DFT results

With r2SCAN+U, we obtain for TlVF₃ [P6₃mc, #186] a computed minimum direct band gap of 2.06 eV. Calculations on lithium metaborate [C2, #5] with r2SCANh yield a computed minimum direct band gap of 7.08 eV, a density of 2.24 g/cm3 and an E_compound − E_competing phases of 65 meV/atom. In the lab, LiBO2 (P21/c) shows an optical gap of 7.56 eV (vacuum-UV transmission cutoff). In the lab, LiBO2 (phase not stated) shows a density of 2.18 g/cm³ (298 K, monoclinic).